[MACE-MPA-0 (machine-learned potential)] LiPd₂Sn in #225: atomic volume = 16 Å³ per atom [experiment: volume = 15.36 Å³/atom (diffraction)]
[MACE-MPA-0 (machine-learned potential)] Zn₂InAl₃O₈ in #8: atomic volume = 12 Å³ per atom
[DFT-PBE] Ir₃Se₈ in #148: atomic volume = 20 Å³ per atom
[r2SCAN+rVV10] CdCl₂ in #72: atomic volume = 27 Å³ per atom [experiment: CdCl2 (R-3m): volume = 24.94 Å³/atom (diffraction)]
[DFT-r2SCAN] InBAs₂ in #160: atomic volume = 21 Å³ per atom
[MEAM (force field)] Co₁₅Al₄ in #123, -3% biaxial strain in the (001) plane: atomic volume = 12 Å³ per atom
[DFT-PBEsol] Fe2MnPt3Ni2 in Pmmm: atomic volume = 13 Å³ per atom
[DFT (LDA)] HfSi₂ in #70: atomic volume = 16 Å³ per atom [experiment: HfSi2 (Cmcm): volume = 16.23 Å³/atom (diffraction)]
[SCAN] MgSiN₂ in #160: atomic volume = 11 Å³ per atom
[DFT-PBEsol] K₂BiSbF₁₂ in #65, +3% uniaxial strain along [100]: atomic volume = 18 Å³ per atom
[PBE+D3(BJ)] rhombohedral BiI₃ in #148: atomic volume = 42 Å³ per atom [experiment: volume = 42.23 Å³/atom (diffraction)]
[DFT-PBE] hexagonal BaVSe₃, +1% biaxial strain in the (0001) plane: atomic volume = 26 Å³ per atom [experiment: unstrained BaVSe3 (P63/mmc): volume = 24.87 Å³/atom (diffraction)]